PBEsol gives tetragonal YSc₃GaN₅ (yttrium scandium gallium nitride) in I4mm an atomic volume of 11.6 Å3/atom.
PBE predicts that RuNi in P4/nmm has an atomic volume of 12.4 Å3/atom.
EAM (force field) predicts that tetragonal intermetallic FePtNi in I4mm has an atomic volume of 11.7 Å3/atom.
PBE+D3(BJ) gives monoclinic Hf₂P₃I₃ in Pm (+1.6% biaxial strain in the (001) plane) an atomic volume of 25.4 Å3/atom.
PBE predicts that CoB2Si12 in Imma has an atomic volume of 15.1 Å3/atom.
PBEsol gives CuAu-type InGaP₂ an atomic volume of 22.7 Å3/atom.
MACE-MPA-0 (machine-learned potential) predicts that Ga2CS in R3m (+2% uniaxial strain along [0001]) has an atomic volume of 16.2 Å3/atom.
r2SCAN gives trigonal K₄SbVO₆ in P3 an atomic volume of 16.9 Å3/atom.
SevenNet-0+D3(BJ) (machine-learned potential) gives MnHgSe2 in Cm (+1% uniaxial strain along [001]) an atomic volume of 27.2 Å3/atom.
r2SCAN predicts that trigonal Ta₂CrMoP₄ (tantalum chromium molybdenum phosphide) in P3m1 has an atomic volume of 14.6 Å3/atom.
LDA predicts that monoclinic GaAlBN₃ in Cm has an atomic volume of 11.9 Å3/atom.
PET-OMat-S (machine-learned potential) predicts that cubic Ge₅C₃ in P-43m (+2% uniaxial strain along [001]) has an atomic volume of 14.9 Å3/atom.
Tersoff (force field) gives R8 Ge in R-3 (-2.25% biaxial strain in the (11-20) plane) an atomic volume of 20.5 Å3/atom. When unstrained Ge (Fd-3m) is measured, the volume is 22.63 Å³/atom (298 K, diffraction).
MACE-MPA-0+D3(BJ) (machine-learned potential) gives cristobalite-type BPO₄ an atomic volume of 10.6 Å3/atom. In the lab, BPO4 (I-4) shows a volume of 10.38 Å³/atom (diffraction).
PET-OMAD-S (machine-learned potential) predicts that Ti3Nb in Amm2 has an atomic volume of 16.8 Å3/atom.
PET-OMat-S (machine-learned potential) predicts that hexagonal TaNb₄N₅ (tantalum niobium nitride) in P-6m2 has an atomic volume of 11.1 Å3/atom.